Simulation summary

[LDA] CoPt2Cu3 intermetallic (space group Pmmm): mean atomic volume = 12.2 A^3/atom
[PBEsol+DMFT] MnSb4Se8 (space group R-3m): largest persistent d-electron local moment in the paramagnet = 4.063 μB, max. instantaneous d moment = 4.153 μB
[GGA-PBEsol] AlAsB3P3 (space group Pmm2): formation enthalpy = -0.21 eV atom⁻¹
[LDA] CO2 (space group Cmce), at 0.5 GPa: incompressibility = 20 GPa [experiment: CO2 (Pa-3) at ambient pressure: bulk modulus 6.35 GPa (150 K, adiabatic)]
[LDA] titanium manganese iridium germanide (TiMnIrGe) (space group F-43m): vL (polycrystal) = 5.827 km/s, aggregate shear-wave velocity VS = 3.022 km/s, elastic Debye temperature θD = 430.6 K
[r²SCAN] As2Ba3Bi (space group P-62m): incompressibility = 32 GPa
[GGA-PBEsol] indium gallium sulfide (InGaS3) (space group P61), at 1.5 GPa: mean atomic volume = 22.2 A^3/atom
[r²SCAN] titanium tin oxide (TiSn3O8) (space group Immm), +2% biaxial strain in the (001) plane: hole effective mass (harmonic mean over directions) = 1.605 m_e, average in-plane normal stress (+ tensile, − compressive) = 10.19 GPa
[r²SCAN] V5Co (space group Cmmm), +0.75% biaxial strain in the (001) plane: mean atomic volume = 12.7 A^3/atom
[HSE06] CaGeSe4SnSr (space group P1): total energy with respect to the P2/m-ordered phase = -30.14 meV per atom
[HSE06] copper lead arsenide (Cu2PbAs2) (space group I-42d): DOS near EF (about ±0.2 eV) = 0.205 states/eV per atom
[HSE06] CsRbCu4As2 (space group Pmm2): computed band gap Eg = 0.00 eV
[OFR2] Cr3Te2Se2 (space group C2/m), no spin: DOS near EF (about ±0.4 eV) = 1.138 states/eV per atom
[SevenNet-0 (machine-learned potential)] C6GeHf6Sn (space group R3m): formation enthalpy = -0.12 eV atom⁻¹
[r²SCAN] magnesium tantalum nitride (Mg2TaN3) (space group C2/c), +1.5% uniaxial strain along [010]: computed minimum direct band gap = 2.720 eV
[LDA] zirconium titanium vanadium carbide (ZrTi2VC4) (space group C2/m): computed band gap Eg = 0.00 eV
[optB88-vdW] C6H18BGaO (space group P21/c) (remark: doubtful: the cell isn't fully relaxed): mean atomic volume = 8.6 A^3/atom [experiment: volume 9.26 Å³/atom (190 K, diffraction)]
[SevenNet-l3i5+D3(BJ) (machine-learned potential)] SSe3Sn2 (space group C2/m), C2/m order with 46% unlike pairs: mean atomic volume = 30.8 A^3/atom
[revTPSS] magnesium cadmium oxide (MgCdO2) (space group Pmmn) (remark: doubtful: it includes the strain energy of another functional's geometry): formation enthalpy = -1.86 eV atom⁻¹
[PET-OMat-S (machine-learned potential)] calcium lanthanum manganese germanide (CaLaMn4Ge4) (space group P4/mmm): incompressibility = 89 GPa
[r²SCAN] wurtzite SZn: mean atomic volume = 19.6 A^3/atom [experiment: volume 19.81 Å³/atom (diffraction)]
[r2SCAN+D4] C4S6 (space group P21/c), at 3 GPa: computed band gap Eg = 1.35 eV
[r²SCAN] Pt3Pd2Cu intermetallic (space group P-3m1), at 3 GPa: unit-cell parameter a = 2.732 angstrom, c = 13.42 angstrom, theoretical density = 16.50 g/cm^3, mean nearest-neighbour distance = 2.675 angstrom, shortest bond length from Pd to its first coordination sphere = 2.732 angstrom, first-shell Pd bond distance (max.) = 2.805 angstrom
[MACE-MPA-0 (machine-learned potential)] Ni3Cu2Ga intermetallic (space group Cmmm), +1% uniaxial strain along [001]: E_strained − E_unstrained = 0.298 meV per atom, stress along the uniaxial loading direction (positive for tension) = 0.829 GPa
[BEEF-vdW] EuRh2 (space group Fd-3m): DOS near EF (about ±0.2 eV) = 2.661 states/eV per atom, spin polarization near the Fermi level = 75.08 %, max. atomic spin moment ms = 6.511 μB
[GGA-PBEsol] Ca3Sc2O6 (space group I4/mmm), on the lattice of Ca3Ga2O6: elastic stiffness coefficient c11 = 193.6 GPa, elastic stiffness coefficient c12 = 240.8 GPa, elastic stiffness coefficient c13 = 127.4 GPa, elastic stiffness coefficient c33 = 242.6 GPa, elastic stiffness coefficient c44 = 37.29 GPa
[PBEsol+D3(BJ)] orthorhombic HgO, +1.5% uniaxial strain along [100] (remark: doubtful: it relaxed to a cell whose proportions differ from the given one's by over 8%; without LO-TO splitting): top zone-centre optical mode = 458 cm^-1
[r²SCAN] silver palladium oxide (Ag2PdO2) (space group Immm), -2% biaxial strain in the (010) plane (remark: without LO-TO splitting): top zone-centre optical mode = 490 cm^-1
[PET-OMat-S (machine-learned potential)] UPtSn intermetallic (space group P-62m), +1.5% uniaxial strain along [1-100]: mean atomic volume = 22.3 A^3/atom [experiment: unstrained UPtSn (F-43m): volume 24.14 Å³/atom (diffraction)]
[BLYP] Mg3Pd4Al intermetallic (space group I4/mmm) (remark: doubtful: it includes the strain energy of another functional's geometry): formation enthalpy = -0.83 eV atom⁻¹
[r²SCAN] calcium platinum aluminum silicide (CaPt2AlSi) (space group P4/nmm): formation enthalpy = -1.09 eV atom⁻¹
[HSE06@PBE] aluminum gallium nitride (AlGaN2) (space group P3m1), +2.4% uniaxial strain along [0001]: computed minimum direct band gap = 3.963 eV